At the WC level, Ca2Bi3 (space group No. 12) shows a density of states within about 0.4 eV of the Fermi level of 0.419 states/eV per atom.
At the r2SCAN level, Hf4GeSi (space group I422) shows a density of states within about 0.4 eV of the Fermi level of 0.412 states/eV per atom.
At the HSE06 level, Ni2PdSn (space group No. 123) (remark: doubtful: the average over energy may be far from the value at the Fermi level itself, and can even change the other way) shows a density of states within about 0.4 eV of the Fermi level of 0.439 states/eV per atom.
According to N12, Zr2TaRu6In3 (space group Cmmm) has a density of states within about 0.4 eV of the Fermi level of 0.538 states/eV per atom and an energy of mixing from TaRu2In and ZrRu2In in the P4/mmm structure of -13.01 meV/atom.
According to LDA+SOC, Ni6Au3Zn2Cu (space group No. 12) has a density of states within about 0.4 eV of the Fermi level of 1.179 states/eV per atom, a largest spin moment on one atom of 0.219 μB and a largest orbital moment on one atom, in size of 0.011 μB.
At the PBEsol+D3 level, TlBi (space group No. 123) shows a density of states within about 0.4 eV of the Fermi level of 0.507 states/eV per atom.
At the r2SCAN level, HfMnFeP2 (space group F222) shows a density of states within about 0.4 eV of the Fermi level of 0.484 states/eV per atom and a highest zone-centre vibration of the computed cell of 487.3 cm⁻¹.
According to r2SCAN, Ta3VPd4 (space group No. 107) has a density of states within about 0.4 eV of the Fermi level of 0.732 states/eV per atom, a highest zone-centre vibration of the computed cell of 229.5 cm⁻¹ and an energy of mixing from TaPd and VPd in the P4/nmm structure of 19.48 meV/atom.
According to LDA, PdNb2S4Se2 (space group No. 12) has a density of states within about 0.4 eV of the Fermi level of 0.182 states/eV per atom.
According to HSE06, Co4AlInGaGe (space group No. 25) has a density of states within about 0.4 eV of the Fermi level of 0.327 states/eV per atom, a spin polarisation near the Fermi level of -26.45 % and a largest spin moment on one atom of 1.338 μB.
According to revTPSS, Y6NbSe12 (space group No. 148) has a density of states within about 0.4 eV of the Fermi level of 0.497 states/eV per atom.
According to r2SCAN, ScCu3AuSn (space group R3m) has a density of states within about 0.4 eV of the Fermi level of 0.505 states/eV per atom and a highest zone-centre vibration of the computed cell of 282.8 cm⁻¹.
According to PBEsol, Ti2CrMo3 (space group No. 166) has a density of states within about 0.4 eV of the Fermi level of 0.701 states/eV per atom, a shear modulus (Hill average) of 67.77 GPa, a Young's modulus (Hill average) of 183.4 GPa, a highest zone-centre vibration of the computed cell of 384.7 cm⁻¹, an energy of mixing from TiCr2 and TiMo2 in the Fd-3m structure of 17.11 meV/atom and a Poisson's ratio (Hill average) of 0.353.
According to r2SCAN, pyrochlore Lu2V2O7 (P = 12 GPa) has a density of states within about 0.4 eV of the Fermi level of 0.220 states/eV per atom, a spin polarisation near the Fermi level of 99.96 % and a largest spin moment on one atom of 0.870 μB. Experiment gives Lu2V2O7 (Fd-3m) at ambient pressure an ordered moment of 0.97 μB (powder, for V, 5 K, SQUID saturation moment per V).
According to HISS, Al3Rh3NiPd2Zn3 (space group No. 44) has a density of states within about 0.4 eV of the Fermi level of 0.274 states/eV per atom.
According to PBEsol, VHg2 (space group No. 139) has a density of states within about 0.4 eV of the Fermi level of 0.775 states/eV per atom and a largest spin moment on one atom of 0.278 μB.
According to WC, YB (space group No. 11) has a density of states within about 0.4 eV of the Fermi level of 0.672 states/eV per atom.
At the rev-vdW-DF2 level, Te (space group Fmmm) shows a density of states within about 0.4 eV of the Fermi level of 0.698 states/eV per atom.
According to vdW-DF-C09, Ti2VRh9 (space group No. 164) has a density of states within about 0.4 eV of the Fermi level of 0.815 states/eV per atom.
According to rSCAN, germanium carbide (space group No. 40) has a density of states within about 0.4 eV of the Fermi level of 0.213 states/eV per atom.
At the PBEsol level, LiNi2Au9 (space group No. 164) (same cell size and shape as LiPd2Au9) (remark: doubtful: the average over energy may be far from the value at the Fermi level itself, and can even change the other way) shows a density of states within about 0.4 eV of the Fermi level of 0.682 states/eV per atom.
At the N12 level, Al3GaN2As2 (space group No. 35) shows a density of states within about 0.4 eV of the Fermi level of 0.186 states/eV per atom.
At the AM05 level, CsCoS2 (space group No. 71) shows a density of states within about 0.4 eV of the Fermi level of 0.967 states/eV per atom, a spin polarisation near the Fermi level of -10.21 % and a largest spin moment on one atom of 0.683 μB.
According to HSE06, La2ZnHg5Si2 (space group No. 38) has a density of states within about 0.4 eV of the Fermi level of 0.240 states/eV per atom and an energy of mixing from LaZn3Si and LaHg3Si in the I4mm structure of -8.793 meV/atom.